| Compound | Symmetry | System | experiment | Method | Remark | Result |
|---|---|---|---|---|---|---|
| MoSnSSe3 | Pm | - | - | optB88-vdW | doubtful: it includes the strain energy of another functional's geometry | formation energy from the elements -0.40 eV per atom |
| Ni3CoMgO8 | R-3m | (11-20) plane strained biaxially by +1.5% | - | r2SCAN | - | atomic volume 10.2 A^3/atom |
| SnAl5Pd3Ru3 | Cmm2 | (001) plane strained biaxially by +1% | - | LDA | - | calculated E_gap 0.00 eV |
| C5FeO5 | C2/c | at 1.5 GPa | C5FeO5 (C2/c): a = 11.71, b = 6.8, c = 9.28 Å (X-ray diffraction, on the paper's own axes) | r²SCAN+D3(BJ) | - | length of lattice vector a 11.17 Å; cell parameter along the b axis 6.442 Å; c-axis lattice parameter 8.770 Å; crystal density 2.175 g/cm³; average nearest-neighbor distance 1.200 Å; minimum first-shell distance around C 1.139 Å |
| KAt | F-43m | - | - | HSE06 | - | formation energy from the elements -1.64 eV per atom |
| FeAgO4 | I-4 | +1.6% biaxial strain in the (100) plane | - | r2SCAN | - | atomic volume 14.4 A^3/atom |
| Sc6TeO12 | R-3 | - | - | G0W0+BSE | - | lowest direct exciton binding energy 0.763 eV; spectral reflectance at 589 nm 12.79 %; 589 nm refractive index 2.113 |
| B3N2As | Fmm2 | - | - | GFN1-xTB (tight binding) | - | atomic volume 11.7 A^3/atom |